C4O2S4 [P21/c, No. 14]
functional: PET-OMat-S+D3(BJ) (machine-learned potential)
volume per atom: 18 Å3/atom
measured: volume 17.27 Å³/atom (293 K, diffraction)

ScAuIn5 [P4/mmm, No. 123], -2% [001] uniaxial strain
functional: DFT-r2SCAN
volume per atom: 23 Å3/atom

NbW7 [P4/mmm, No. 123], +3.6% [110] uniaxial strain
functional: DFT-PBEsol
volume per atom: 16 Å3/atom

C14H9I [Pnma, No. 62], at 6 GPa
functional: HSE06+D3(BJ)
remark: doubtful: the cell isn't fully relaxed
volume per atom: 9 Å3/atom
measured: C14H9I (Pnma) at ambient pressure: volume 11.48 Å³/atom (293 K, diffraction)

Zr3HfO8 [Pmm2, No. 25]
functional: DFT-PBEsol
volume per atom: 11 Å3/atom

Cd3HgZn4Te8 [R3m]
functional: Stillinger-Weber (force field)
volume per atom: 31 Å3/atom

HfZrTi2As2 [Cmcm, No. 63]
functional: MACE-MPA-0 (machine-learned potential)
volume per atom: 17 Å3/atom

Te3MoO12 [Pmmm, No. 47]
functional: MACE-MPA-0 (machine-learned potential)
volume per atom: 14 Å3/atom

Cd3HgSeTe3 [P3m1, No. 156]
functional: DFT-PBEsol
volume per atom: 33 Å3/atom

Sr3PbCu2O6 [P-1, No. 2], P-1 ordering, 44% unlike pairs
functional: SevenNet-l3i5 (machine-learned potential)
volume per atom: 15 Å3/atom

Tl4SnSe8 [R3m, No. 160], -0.75% [0001] uniaxial strain
functional: SCAN+rVV10
volume per atom: 29 Å3/atom

Cs2LiLuI6 [P4/mmm, No. 123], P4/mmm ordering, 33% unlike pairs
functional: DFT-HSE06
volume per atom: 45 Å3/atom

C10H12N2O4 [P-1, No. 2]
functional: r²SCAN+D3(BJ)
volume per atom: 9 Å3/atom
measured: volume 9.23 Å³/atom (294 K, diffraction)

MgZn5S4Se2 [P3m1, No. 156], at 4 GPa
functional: PET-OMat-S (machine-learned potential)
volume per atom: 21 Å3/atom

Mg14Si5O24 [Pbam, No. 55], ε_biax = +2% in the (001) plane
functional: DFT-HSE06
volume per atom: 10 Å3/atom
measured: unstrained Mg14Si5O24 (Pbam): volume 9.72 Å³/atom (diffraction)

ScHf3Co8 [R3m, No. 160]
functional: MACE-MPA-0 (machine-learned potential)
volume per atom: 14 Å3/atom